Q: What does PBEsol give for a Hf_Zr center (14-fold site) in hexagonal Zr₅AgSb₃ (space group P6₃/mcm, No. 193) (10% Hf)?
A: The density of states within about 0.4 eV of the Fermi level is 0.655 states/eV per atom.

Task: estimate the vdW-DF-cx result for an Ag_Pd center in MgCu2-type BaPd₂ (1 in 16) (remark: doubtful).
Answer: density of states within about 0.4 eV of the Fermi level 0.328 states/eV per atom

Task: estimate the PBEsol result for a N_O center in tetragonal rhodium dioxide (space group P4₂/mnm, No. 136) (1 in 16).
Answer: density of states within about 0.4 eV of the Fermi level 0.531 states/eV per atom

Task: estimate the rev-vdW-DF2 result for tetragonal InLiO (space group P4/mmm, No. 123) (under -1.5% of biaxial strain in the (001) plane (on the ordered crystal's own axes)).
Answer: density of states within about 0.4 eV of the Fermi level 0.166 states/eV per atom

Q: What does r2SCAN give for a Na_Hf center in trigonal HfZr₂N₃ (space group P3̄m1, No. 164) (25% Na)?
A: The density of states within about 0.4 eV of the Fermi level is 0.265 states/eV per atom.

Q: What does PBE give for hexagonal CrNiAs (space group P6̄2m, No. 189)?
A: The density of states within about 0.4 eV of the Fermi level is 0.539 states/eV per atom, the spin polarisation near the Fermi level is 28.11 % and the largest spin moment on one atom is 2.799 μB.
Measurements on it find an ordered moment of 1.25 μB (powder, for Cr, neutron diffraction).

Q: What does optB86b-vdW give for a neutral v_S center in hexagonal niobium disulphide (space group P6₃/mmc, No. 194) (24-atom cell) (remark: doubtful)?
A: The density of states within about 0.4 eV of the Fermi level is 0.561 states/eV per atom.

Q: What does SCAN give for MgYTl (space group P-62m)?
A: The density of states within about 0.4 eV of the Fermi level is 0.265 states/eV per atom.

Q: What does PBEsol give for a neutral Ti_W center (next to 4 Nb, 6 Si and 2 W) in orthorhombic TiW₂NbSi₄ (space group Pmm2, No. 25) (32-atom cell)?
A: The density of states within about 0.4 eV of the Fermi level is 0.452 states/eV per atom.

Q: What does PBE give for a P_S center in 1T-tantalum(IV) sulfide (1 in 18)?
A: The density of states within about 0.4 eV of the Fermi level is 0.440 states/eV per atom.

Task: estimate the PBE result for hexagonal niobium phosphide (space group P6̄m2, No. 187) (under +1.5% of biaxial strain in the (0001) plane).
Answer: density of states within about 0.4 eV of the Fermi level 0.327 states/eV per atom

Q: What does optB88-vdW give for a neutral v_Zr center in tetragonal ZrMo₂ (space group I4₁/amd, No. 141) (under -0.8% of biaxial strain in the (001) plane, 24-atom cell)?
A: The density of states within about 0.4 eV of the Fermi level is 0.865 states/eV per atom.

Task: estimate the PBE result for AgAl3 (space group Cmmm).
Answer: density of states within about 0.4 eV of the Fermi level 0.356 states/eV per atom

Q: What does PBE give for a neutral Si-on-Nb antisite in Ti2NbTaSi4 (space group Pmmm) (32-atom cell)?
A: The density of states within about 0.4 eV of the Fermi level is 0.597 states/eV per atom.

Q: What does PBEsol give for orthorhombic Nb₂WVO₈ (space group Cmm2, No. 35) (remark: not the ground state)?
A: The density of states within about 0.4 eV of the Fermi level is 0.385 states/eV per atom, the spin polarisation near the Fermi level is 12.26 % and the largest spin moment on one atom is 1.227 μB.

Q: What does SCAN give for orthorhombic HfScW₂V₂ (space group Imm2, No. 44)?
A: The density of states within about 0.4 eV of the Fermi level is 1.506 states/eV per atom.

Task: estimate the PBE result for Ag substituting for Pb in Li3Pb (space group Fm-3m) (1 in 8).
Answer: density of states within about 0.4 eV of the Fermi level 0.297 states/eV per atom

Q: What does LDA give for a Sb_Se center (site 4 of 5) in trigonal HfTi₄Se₁₀ (space group P3̄m1, No. 164) (10% Sb)?
A: The density of states within about 0.4 eV of the Fermi level is 0.371 states/eV per atom.

Task: estimate the PBE result for an Al_Si center (site 3 of 5) in monoclinic W₃Mo₂Si₁₀ (space group C2/m, No. 12) (10% Al).
Answer: density of states within about 0.4 eV of the Fermi level 0.208 states/eV per atom

Q: What does LAK give for a Zn_Pd center (12-fold site) in tetragonal Pd₅CdAs (space group P4/mmm, No. 123) (20% Zn)?
A: The density of states within about 0.4 eV of the Fermi level is 0.365 states/eV per atom.

Q: What does vdW-DF give for a Bi_W center in monoclinic Ta₂WMo (space group C2/m, No. 12) (20% Bi)?
A: The density of states within about 0.4 eV of the Fermi level is 0.700 states/eV per atom.

Q: What does PBE give for a neutral Ptᵢ center in 1T-platinum diselenide (under -2% of biaxial strain in the (0001) plane, 27-atom cell)?
A: The density of states within about 0.4 eV of the Fermi level is 0.353 states/eV per atom.

Task: estimate the r2SCAN+rVV10 result for a neutral O vacancy (site 3 of 3) in NbV3O8 (space group Cmmm) (24-atom cell).
Answer: density of states within about 0.4 eV of the Fermi level 0.274 states/eV per atom, spin polarisation near the Fermi level 99.62 %, net spin moment of the cell 10 μB and largest spin moment on one atom 1.358 μB

Q: What does LDA give for a neutral Ge vacancy in Si2CGe (space group P3m1) (36-atom cell)?
A: The density of states within about 0.4 eV of the Fermi level is 0.171 states/eV per atom.